Calculated properties

Calculations on hexagonal close-packed zinc metal (ε_[11-20] = +1.2%, uniaxial) with DFT (r2SCAN) (remark: doubtful: the k-mesh, or the interpolation on it, may be too coarse) yield a volume of 14.3 Å³/atom. Experimentally, unstrained Zn (P63/mmc) has a volume of 15.21 Å³/atom (diffraction).

With PET-OMAD-S (machine-learned potential), we obtain for AlBAs2 (R3m) a volume of 18.2 Å³/atom.

With DFT (PBEsol), we obtain for ZrVC2 (R3m) an elastic Debye temperature of 431.2 K.

With SevenNet-l3i5 (machine-learned potential), we obtain for CsCl-type MgY a volume of 27.5 Å³/atom. As measured, MgY (Pm-3m) has a volume of 27.20 Å³/atom (diffraction).

Calculations on zinc-blende aluminum monophosphide (F-43m) with DFT (PBE) yield a hole mass (harmonic mean over directions) of 0.336 m_e.

With DFT (r2SCAN), we obtain for TiRuCN (P3m1) (remark: doubtful: the cell is unstable against strain in DFT) an elastic constant C11 of 401.9 GPa, an elastic constant C12 of 221.6 GPa, an elastic constant C13 of 4.56 GPa, an elastic constant C33 of 64.07 GPa and an elastic constant C44 of -79.67 GPa.

With PET-OMAD-S (machine-learned potential), we obtain for Ba2HfO4 (I4/mmm) a shear modulus (Hill average) of 59.83 GPa, a Young's modulus (Hill average) of 152.7 GPa, an elastic constant C11 of 232.5 GPa, an elastic constant C12 of 55.92 GPa, an elastic constant C13 of 65.49 GPa and an elastic constant C33 of 187.9 GPa.

Calculations on B32 LiZn with DFT (LDA) yield a volume of 13.2 Å³/atom. In the lab, LiZn (Fd-3m) shows a volume of 15.14 Å³/atom (diffraction).